Simulation summary

* Mo (molybdenum), In_Mo center, substitution level 1/32: DFT (r2SCAN) a-axis lattice constant 3.163 Å, mean dopant-site bond length (CN = 8) 2.818 Å, relative change in volume per atom 0.785 %
* AuCuSn(001) surface in I4/mmm, slab thickness = 12.8 Å: DFT (PBEsol) γ_surf 0.82 J m-2
* ordered AlP₀.₄As₀.₆ in R3m, Si_Al center (site 3 of 5), substitution level 1/15: DFT-LDA calculated widest DOS gap near the Fermi level EF 1.302 eV, calculated energy separation between the highest filled and lowest empty states 0.000 eV
* InSb (indium(III) antimonide), slab cut parallel to the (110) plane, thickness ≈ 9 Å, As substituted for the outermost Sb: DFT (PBE) calculated electronic band gap 0.58 eV
* orthorhombic GeS in Pnma, sheet, 4 layers: rev-vdW-DF2 electron affinity χ 3.81 eV [observed: GeS (Pnma): electron affinity = 4.11 eV (photoemission ionisation energy minus band gap)]
* chalcopyrite cadmium germanium arsenide: SevenNet-l3i5 (machine-learned potential) average volume per atom 26.4 Å³/atom
* PbSnSeTe in R3m, In substituting for Sn, 1 in 7: DFT (r2SCAN) (remark: doubtful: it includes the strain energy of another functional's geometry) substitution energy -0.08 eV
* wurtz-stannite CdLi₂S₄Sn: DFT (PBE) average volume per atom 23.6 Å³/atom [observed: volume = 22.48 Å³/atom (296 K, diffraction)]